DFT results

compound	space group	system	functional	result	measured
delta-HfN	-	-	LAK	cell volume per atom 11.7 Å³/atom	volume = 11.53 Å³/atom (diffraction)
TaPd₂Ni	P4/mmm	-1.2% biaxial strain in the (001) plane	HSE03	net magnetization 0.26 Bohr magnetons per atom	-